With PBEsol, we obtain for beta1-Mg3Nd a volume of 25.1 Å³ per atom. Experiment gives it a volume of 25.23 Å³/atom (diffraction). With AM05, we obtain for V3B2 (P4/mbm, no. 127) a formation energy of -0.78 eV per atom. As measured, it has a formation enthalpy of -303.76 kJ/mol, or -0.62965 eV/atom (298 K). With r2SCAN, we obtain for TiTa2Nb5 (I4/mmm, no. 139) (on the lattice of TiTa2W5) a density of states within about 0.2 eV of the Fermi level of 1.343 states/eV per atom. Calculations on Be2HgZnS4 (R3m, no. 160) with r2SCAN yield a volume of 18.3 Å³ per atom. Calculations on AgZnVO4 (I-4, no. 82) (+1.6% biaxial strain in the (100) plane) with HSE06 yield a volume of 15.9 Å³ per atom. Calculations on Ag2CdSiSe3Te (Cm, no. 8) with HSE06 yield a shortest distance from Ag to its first shell of neighbours of 2.659 Å and a longest distance from Ag to its first shell of neighbours of 2.781 Å. Calculations on Sc2InN3 (Immm) (at 15 GPa) with BEEF-vdW (remark: without LO-TO splitting) yield a highest zone-center phonon of 587 cm⁻¹. With PET-MAD-S 1.6+D3(BJ) (machine-learned potential), we obtain for beta-V2O5 (P21/m) (+2.4% uniaxial strain along [100], other dimensions held) a lowest optical phonon at the zone centre (negative if imaginary) of 89.17 cm⁻¹.